Calculated properties

Compound & Space group & Case & Functional & Calculated bandgap energy [eV] & experiment \\
\hline
cubic LaSc2 & Fd-3m, No. 227 & - & DFT (PBE) & 0.00 & - \\
columbite-type SnO2 & - & -1% (010) biaxial strain & RPBE & 1.54 & SnO2 (Pbcn): band gap 3.74 eV (film, optical transmission) \\
Hf3ZrO8 & Amm2 & -0.8% uniaxial strain along [100] & HSE06@PBE & 6.35 & - \\
cubic InAuCs2Br6 & Fm-3m, No. 225 & P = 1.5 GPa & HSE06+D3(BJ) & 0.00 & - \\
cubic SnAgLi2 & F-43m, No. 216 & - & DFT (PBE) & 0.00 & - \\
trigonal PtCoFe & P3m1, No. 156 & - & rSCAN & 0.00 & - \\
orthorhombic MgCaSi & Pnma, No. 62 & -1.5% (001) biaxial strain & DFT (PBE) & 0.00 & unstrained MgCaSi (Pnma): band gap 0.26 eV (photoemission) \\
hexagonal VNbTaN3 & P-6, No. 174 & +3% equibiaxial strain in (11-20), other strain components zero & DFT (PBEsol) & 0.00 & - \\
rutile VO2 & P42/mnm & +1.6% biaxial strain in the (100) plane & DFT (PBE) & 0.00 & unstrained VO2 (monoclinic, P21/c): band gap 0.7 eV (low-temperature semiconducting phase) \\
rhombohedral CrIrK6F12 & R-3m, No. 166 & P = 8 GPa & DFT (r2SCAN) & 3.32 & - \\
hexagonal Mo3W4N7 & P-6m2, No. 187 & - & DFT (PBEsol) & 0.00 & - \\
trigonal MgGeNBi & P3m1, No. 156 & - & hybrid DFT (HSE06) & 0.00 & - \\